Calculated properties

Calculations on orthorhombic Cs2P3 [Fmmm] with LAK yield a calculated minimum vertical gap between the valence and conduction bands of 1.18 eV.

Calculations on trigonal ThCs2F6 [P-3m1] with r²SCAN yield a calculated minimum vertical gap between the valence and conduction bands of 7.55 eV.

With HSE06, we obtain for 2H-MoSe2 a calculated minimum vertical gap between the valence and conduction bands of 1.82 eV. As measured, it has a smallest direct gap of 1.57 eV (300 K, A exciton transition energy, exciton binding not added).

With r²SCAN, we obtain for rhombohedral VKO2 [R-3m] a calculated minimum vertical gap between the valence and conduction bands of 0.80 eV.

With HSE06, we obtain for cubic PtK2 [Fm-3m] a calculated minimum vertical gap between the valence and conduction bands of 2.31 eV.

With HSE06, we obtain for rhombohedral TiMg4Ge3O12 [R3] a calculated minimum vertical gap between the valence and conduction bands of 5.24 eV, a density of 4.70 g cm⁻³ and an energy above the convex hull of competing phases of 27 meV per atom.

With HSEsol, we obtain for orthorhombic ordered K1.5Na0.5S [Ibam] a calculated minimum vertical gap between the valence and conduction bands of 3.30 eV, a density of 1.88 g cm⁻³ and an energy above the convex hull of competing phases of 36 meV per atom.

Calculations on CsGaSiS4 [I222] with PBE yield a calculated minimum vertical gap between the valence and conduction bands of 3.20 eV.

Calculations on BaZnF4 [I41/a] with HSE06 yield a calculated minimum vertical gap between the valence and conduction bands of 7.61 eV.

With HSE06, we obtain for trigonal Tc2TiO6 [P-31m] a calculated minimum vertical gap between the valence and conduction bands of 2.51 eV and a density of 6.01 g cm⁻³.

Calculations on orthorhombic SrGeN2 [Cmce] with r²SCAN yield a calculated minimum vertical gap between the valence and conduction bands of 2.10 eV.

Calculations on orthorhombic CuLiS [Cmme] with HSE06 yield a calculated minimum vertical gap between the valence and conduction bands of 3.00 eV.

Calculations on ZrI3 [Pmmn] with HSE06 yield a calculated minimum vertical gap between the valence and conduction bands of 1.02 eV.

Calculations on Rb2NiPdF6 [P4/mmm] with r2SCAN+U yield a calculated minimum vertical gap between the valence and conduction bands of 1.95 eV.

Calculations on K2CuNbSe4 [Fddd] with PBE yield a calculated minimum vertical gap between the valence and conduction bands of 1.80 eV.

Calculations on orthorhombic GaAgO2 [Pna21] with HSE06 yield a calculated minimum vertical gap between the valence and conduction bands of 1.94 eV. In the lab, it shows a band gap of 2.18 eV (β, cristobalite structure).

Calculations on cubic InTlCs2F6 [Fm-3m] with HSE06 yield a calculated minimum vertical gap between the valence and conduction bands of 5.84 eV.

With HSE06, we obtain for orthorhombic AlBeCuSe3 [C222] (nonmagnetic calculation) a calculated minimum vertical gap between the valence and conduction bands of 2.58 eV and a density of 4.61 g cm⁻³.

With r2SCAN+U, we obtain for CdNiF6 [R-3] a calculated minimum vertical gap between the valence and conduction bands of 2.42 eV.

Calculations on monoclinic NaSbSe2 [Cc] with HSE06 yield a calculated minimum vertical gap between the valence and conduction bands of 1.31 eV. In the lab, NaSbSe2 (Fm-3m) shows a band gap of 1.3 eV (298 K, approximate).

With HSE06, we obtain for monoclinic Bi2Se3 [C2/m] a calculated minimum vertical gap between the valence and conduction bands of 0.96 eV. In the lab, Bi2Se3 (tetradymite type, R-3m) shows a band gap of 0.28 eV.

With HSE06, we obtain for cubic BiRhHf [F-43m] a calculated minimum vertical gap between the valence and conduction bands of 0.84 eV.

Calculations on orthorhombic VKBr3 [Imma] with r2SCAN+U+rVV10 yield a calculated minimum vertical gap between the valence and conduction bands of 2.83 eV.

With HSE06, we obtain for orthorhombic NbMg2N3 [Cmc21] a calculated minimum vertical gap between the valence and conduction bands of 4.06 eV, a density of 3.88 g cm⁻³ and an energy above the convex hull of competing phases of 44 meV per atom.

With HSE06, we obtain for triclinic AgCu3P8 [P-1] a calculated minimum vertical gap between the valence and conduction bands of 1.58 eV and a density of 4.48 g cm⁻³.

Calculations on monoclinic Mn2S3O12 [C2] with r2SCAN+U yield a calculated minimum vertical gap between the valence and conduction bands of 0.85 eV.

With r2SCANh, we obtain for monoclinic TiMgLa2O6 [P21/c] a calculated minimum vertical gap between the valence and conduction bands of 4.64 eV, a density of 6.10 g cm⁻³ and an energy above the convex hull of competing phases of -32 meV per atom.

Calculations on orthorhombic Cu5CsSe3 [Pmma] with HSE06 yield a calculated minimum vertical gap between the valence and conduction bands of 1.07 eV, a density of 5.93 g cm⁻³ and an energy above the convex hull of competing phases of -10 meV per atom. Experiment gives Cu5CsSe3 (Pmma) a band gap of 1.4 eV (optical absorption).

Calculations on tetragonal Li3BN2 [I41/amd] with r2SCANh yield a calculated minimum vertical gap between the valence and conduction bands of 4.53 eV, a density of 1.80 g cm⁻³ and an energy above the convex hull of competing phases of -198 meV per atom. Experiment gives Li3BN2 (α, tetragonal, P42212) a density of 1.75 g/cm³ (experimental density).

With r2SCAN+rVV10, we obtain for trigonal V8O7F2 [P-3m1] a calculated minimum vertical gap between the valence and conduction bands of 2.02 eV.

With HSE06, we obtain for Al(OH)F2 [I41/amd] a calculated minimum vertical gap between the valence and conduction bands of 7.63 eV.

With HSE06, we obtain for tetragonal Cu2BiI5 [I4/m] a calculated minimum vertical gap between the valence and conduction bands of 1.13 eV.